DFT results

crystal  space group  functional  atomic volume [Å³ per atom]  lab value
AgAuAl₂Te₄  I4̄  r2SCAN meta-GGA  30.3  -
Li4Ba2AlP  Pmm2  r2SCAN meta-GGA  25.6  -
Y4PdTl12  Im-3m  r2SCAN meta-GGA  26.0  -
Sc₂ZrSb₂Te  P6₃/mmc  r2SCAN meta-GGA  25.3  -
GaSeBr  P3m1  r²SCAN+rVV10  27.3  -
CsZr₃Bi₃Te  R3̄m  r2SCAN meta-GGA  32.6  -
LaAgAl  I41md  DFT (PBE)  25.9  -
ScMo₂N  P4/nmm  r2SCAN meta-GGA  13.8  -
K₂Bi₂Ta₂WO₁₂  Pc  r2SCAN meta-GGA  13.5  -
CaBiO₂Br  Cmcm  HSE06 hybrid DFT  20.0  -
Rb₂HfSe₃  Cmcm  r²SCAN+rVV10  33.5  -
Cu2Sn3S7  P63  r2SCAN meta-GGA  20.9  -
CsHg₂F₃  P6̄m2  r²SCAN+rVV10  21.6  -
Pt₂CuGa  I4/mmm  r2SCAN meta-GGA  13.9  -
Bi₂Te  P3̄m1  DFT (PBEsol)  33.9  -
NaVO₃ (sodium trioxovanadate(V))  P2₁/m  r2SCAN meta-GGA  14.4  NaVO3 (Cc): volume = 13.74 Å³/atom (diffraction)
Zn(ClO2)2  P-1  r2SCAN meta-GGA  14.1  -
K9Ca3Rh4Si4  Fmmm  r2SCAN meta-GGA  47.3  -
rock-salt scandium mononitride  -  r²SCAN+rVV10  11.3  volume = 11.39 Å³/atom (diffraction)
Bi₂S₃ (bismuth(III) sulfide)  Pnma  r²SCAN+rVV10  25.4  -
KCrSnS₄  Pm  r²SCAN+rVV10  24.1  -
PbHo₂S₄  Pnma  r²SCAN+rVV10  24.0  -
KMgScTe₃  Cmcm  r2SCAN meta-GGA  32.8  -
ScTi₃Be₂Si₄  Cm  DFT (PBEsol)  13.7  -